Crystal; Space group; System; expt.; Method; Remark; Result
CuKS; Cmcm, orthorhombic; -; -; r²SCAN; -; electron effective mass 0.50 mₑ
Ti2ScN; Cmmm, orthorhombic; -; -; LDA; -; "electronic density of states near the Fermi level (within about 0.2 eV) 0.845 states/eV per atom; mean Fermi velocity ⟨vF⟩ 2.734 10⁵ m/s"
AgIn3La2S8; Imm2, orthorhombic; -; -; LDA; doubtful: it includes the strain energy of another functional's geometry; formation energy from the elements -1.06 eV per atom
PtTe; R-3m; -; volume 22.65 Å³/atom (diffraction); r2SCAN+rVV10; -; volume per atom 22.9 A^3/atom
Al5Ga3P8; R3m, rhombohedral; -; -; HSE06; -; calculated E_gap 2.22 eV
Ga2AgTi; P4/mmm, tetragonal; -; -; PBEsol+DMFT; -; "largest local d moment surviving at long times in the paramagnet 0.168 μ_B; max. d-shell μ_inst 1.665 μ_B; quasiparticle mass renormalization 1.178"
WTa2O8; Cm, monoclinic; (001) plane strained biaxially by +2.25%; -; PBEsol; -; "lattice parameter a 21.09 angstrom; unit-cell edge length b 3.882 angstrom; lattice parameter c 3.853 angstrom; D_calc 7.094 g/cm³; average distance from each atom to its closest neighbor 1.919 angstrom; (001) out-of-plane strain -0.584 %"
CsO3; P21; on the lattice of RbO3; -; MACE-MPA-0 (machine-learned potential); doubtful: it relaxed to a cell whose proportions differ from the given one's by over 8%; lowest zone-centre optic mode frequency (negative when imaginary) 37.65 1/cm
Si5C3Ge2; I-4m2, tetragonal; (001) plane strained biaxially by -0.8%; -; PBEsol; -; lowest zone-centre optic mode frequency (negative when imaginary) 64.91 1/cm
Cd2MgSe2Te; Cm, monoclinic; -; -; PET-OMat-S (machine-learned potential); -; formation energy from the elements -0.75 eV per atom
NaLiSO4; I-4, tetragonal; -; -; PBEsol+D3; -; calculated Eg (direct) 5.793 eV
NbIr; P4/mmm; -0.8% biaxial strain in the (110) plane; unstrained NbIr (P4/mmm): volume 15.67 Å³/atom (diffraction); PET-OMAD-S (machine-learned potential); -; volume per atom 15.5 A^3/atom
Hf6PtAl2; P-62m; -2% biaxial strain in the (11-20) plane; -; PBEsol; -; lowest zone-centre optic mode frequency (negative when imaginary) 79.78 1/cm
Mg2Zr2Hg; I4/mmm; -; -; PET-OMat-S (machine-learned potential); -; formation energy from the elements -0.05 eV per atom
Ga2PdCaGe; I4mm, tetragonal; -; -; r²SCAN; -; electronic density of states near the Fermi level (within about 0.2 eV) 0.296 states/eV per atom
anti-CdI2-type Ti2O; -; [1-100] axis strained uniaxially by +2%; -; r2SCAN+D3(BJ)-ATM; -; "electronic density of states near the Fermi level (within about 0.2 eV) 0.319 states/eV per atom; mean Fermi velocity ⟨vF⟩ 4.208 10⁵ m/s; energy relative to the unstrained structure 4.331 meV atom⁻¹; uniaxial stress (tension positive) 5.830 GPa"
Mg2AuIn; Fm-3m; -; -; PBEsol; -; calculated E_gap 0.00 eV
Rb4HCl3; Cmmm, orthorhombic; pressure: 2 GPa; -; LDA; -; volume per atom 28.7 A^3/atom
CuRhIrTi; Pmmm, orthorhombic; -; -; LDA; -; formation energy from the elements -0.55 eV per atom
Cu2CaSnSe3S; Cm; -; -; r²SCAN; -; lowest zone-centre optic mode frequency (negative when imaginary) 44.13 1/cm
Al4NiSi; P4/mmm, tetragonal; lattice fixed to that of PtAl4Si; -; r2SCAN+rVV10; -; electronic density of states near the Fermi level (within about 0.2 eV) 0.281 states/eV per atom
V4MoSc; F-43m, cubic; -; -; rMS-RPBEl; doubtful: the average over energy may be far from the value at the Fermi level itself, and can even change the other way; electronic density of states near the Fermi level (within about 0.2 eV) 1.939 states/eV per atom
AuPd2Hf; I4/mmm, tetragonal; -; -; LDA (VWN); -; "electronic density of states near the Fermi level (within about 0.2 eV) 0.308 states/eV per atom; mean Fermi velocity ⟨vF⟩ 6.250 10⁵ m/s"
AlGa2AsSb2; I-4m2, tetragonal; -3% uniaxial deformation along [110], cell otherwise fixed; -; r²SCAN; without LO-TO splitting; top zone-centre optical mode 289 1/cm